Computed values

| crystal | space group | system | functional | remark | result | experimental value |
|---|---|---|---|---|---|---|
| D022 VNi3 | #139 | +0.5% uniaxial strain parallel to [001] | GGA-PBEsol | - | unit-cell edge length a 3.474 Å; lattice constant c 7.146 Å; mass per unit volume 8.744 g/cm3; mean nearest-neighbour (NN) spacing 2.456 Å; min. Ni–1NN distance 2.456 Å; distance from Ni to its farthest first-shell neighbor 2.492 Å | unstrained VNi3 (I4/mmm): a = 3.522, c = 7.184 Å (diffraction) |
| Sn3Ge2SiN8 | #12 | - | PET-OMat-S (machine-learned potential) | - | average volume per atom 11.6 Å^3/atom | - |
| SnReTe4 (tin rhenium telluride) | #10 | - | GGA-PBE | - | theoretical E_g 0.00 eV | - |
| SnTiN2 | R-3m | at 15 GPa | LDA | - | theoretical E_g 0.00 eV | - |
| ordered Sn0.25Si0.75 | #160 | - | PET-MAD-S 1.6 (machine-learned potential) | - | lowest Γ-point phonon frequency excluding acoustic modes (imaginary reported as negative) 79.57 cm⁻¹ | - |
| NaFe2F7 (sodium iron fluoride) | #65 | - | PBE+U | - | unit-cell edge length a 6.405 Å; unit-cell parameter b 10.25 Å; lattice constant c 3.875 Å | - |
| low quartz (silica) | - | - | GW (G0W0@PBE) | - | theoretical E_g 9.02 eV | band gap = 9.0 eV (quartz, approximate) |
| GeBi2S2Te2 | #160 | - | rev-vdW-DF2 | - | E_f -0.05 eV/atom | - |
| hexagonal-diamond germanium | - | uniaxial strain ∥ [11-20]: +2.4%, transverse dimensions constant | GFN1-xTB (tight binding) | - | strain energy per atom 4.669 meV per atom; tension-positive uniaxial stress 2.578 GPa | - |
| Ga4NP3 | #115 | +6.75% [100]/[001] shear strain | r²SCAN | - | harmonic mean of the directional hole effective masses 0.235 mₑ; strain energy per atom 20.03 meV per atom; shear stress σ_s 5.358 GPa | - |
| W2MoN3 (tungsten molybdenum nitride) | #156 | - | GGA-PBE | - | average volume per atom 11.9 Å^3/atom | - |
| intermetallic AuIn2 | #164 | - | PET-OMat-S (machine-learned potential) | doubtful: it relaxed to a cell whose proportions differ from the given one's by over 8% | E_f -0.15 eV/atom | AuIn2 (Fm-3m): formation enthalpy = -18 kcal/mol, or -0.26 eV/atom (298.15 K) |
| ZrPtSb2Cl2 | #10 | at the lattice parameters of ZrPtAs2Cl2 | r²SCAN | doubtful | D(E) averaged from about 0.2 eV below to about 0.2 eV above E_F 0.223 states/eV per atom | - |
| SnZnO2 (tin zinc oxide) | #156 | - | GGA-PBE | doubtful | mass per unit volume 5.420 g/cm3; lattice constant c 20.28 Å; average Sn-site bond length (4 nearest neighbors) 2.470 Å | - |
| W3Mo2CrN6 (tungsten molybdenum chromium nitride) | #12 | biaxially strained by +2.4% in the (001) plane, cell otherwise fixed | r2SCAN+rVV10 | - | D(E) averaged from about 0.4 eV below to about 0.4 eV above E_F 0.392 states/eV per atom; spin polarisation near the Fermi level 8.93 %; maximum site-projected spin moment 2.659 μB | - |
| Tl2CrMnCl6 | P4/mmm | -2% uniaxial strain along [100] | GGA-PBE | - | magnetic moment 0.90 μ_B/atom | - |
| GaBNP | #156 | - | MACE-MPA-0 (machine-learned potential) | - | average volume per atom 12.2 Å^3/atom | - |
| CuMnTaO4 (copper manganese tantalum oxide) | #95 | - | r²SCAN | - | magnetic moment 0.00 μ_B/atom | - |
| InAlBi2 | F-43m | - | GGA-PBEsol | - | mass per unit volume 6.662 g/cm3; mean nearest-neighbour (NN) spacing 2.798 Å; unit-cell edge length a 13.07 Å; average Bi-site bond length (4 nearest neighbors) 2.831 Å | - |
| ScB12 | Fm-3m | -2.25% biaxial strain in the (110) plane | LAK | - | average volume per atom 7.5 Å^3/atom | unstrained ScB12 (Fm-3m): volume = 7.80 Å³/atom (diffraction) |
| K2Sn2H5Br | #123 | under an applied pressure of 1 GPa | WC | doubtful | D(E) averaged from about 0.2 eV below to about 0.2 eV above E_F 0.095 states/eV per atom | - |
| CrNbO4 (chromium niobate) | #119 | (001)-plane biaxial strain: +1% | r²SCAN | - | strain along the (001) plane normal -0.984 % | - |
| Ta2Nb2Si3Ge | #6 | (001)-plane biaxial strain: +1.5% | GGA-PBEsol | - | unit-cell edge length a 4.993 Å; unit-cell parameter b 3.277 Å; lattice constant c 7.864 Å; mass per unit volume 9.094 g/cm3; mean nearest-neighbour (NN) spacing 2.637 Å; min. Ta–1NN distance 2.621 Å | - |
| SnGeO4 | - | sheet, -0.8% uniaxial strain along a shortest lattice vector | rSCAN | - | EA 5.35 eV | - |